Simulation summary

Calculations on K$_3$CdH$_5$ (potassium cadmium hydride) (space group I4/mcm) with PBEsol yield a bulk modulus of 17 GPa.
With HSE06, we obtain for a Cl$_{\mathrm{F}}$ center in PdNF (space group P-1) (1 out of 12) a density of states within about 0.4 eV of the Fermi level of 0.127 states/eV per atom.
Calculations on a neutral Al vacancy (site 1 of 6) in Al6N4PSb (space group Cm) (24-atom cell, from the pure elements) with HSE06 (remark: doubtful: it includes the strain energy of another functional's geometry) yield a formation energy of 2.4 eV.
Calculations on the Pt-Al compound Pt$_8$Al (space group I4/mmm) with PBEsol yield a computed band gap of 0.0 eV.
With PBEsol, we obtain for a W$_{\mathrm{Cd}}$ center in CdAs$_2$ (cadmium arsenide) (space group I4$_1$22) (1 out of 8) (remark: doubtful: the moment doesn't fit the electron count, so bands are partly filled on this k-mesh) a net spin moment of the cell of 1.839 μB and a largest spin moment on one atom of 0.922 μB.
Calculations on the (101) CsIF surface (space group I4/mmm) (8.5 Å thick layer) with HSE06 yield a computed smallest direct gap of 2.909 eV.
Calculations on a V$_{\mathrm{Tl}}^{×}$ center in NaTlCdTe$_2$ (sodium thallium cadmium telluride) (space group C2/m) (30-atom cell, μ$_i$ = μ$_i$(pure element)) with HSE06 (remark: doubtful: it includes the strain energy of another functional's geometry) yield a formation energy of 1.5 eV.
Calculations on YbBr$_2$ (ytterbium bromide) (space group Pbca) with HSE06 yield a volume of 31 Å³/atom. As measured, YbBr2 (Pnnm) has a volume of 33.46 Å³/atom (diffraction).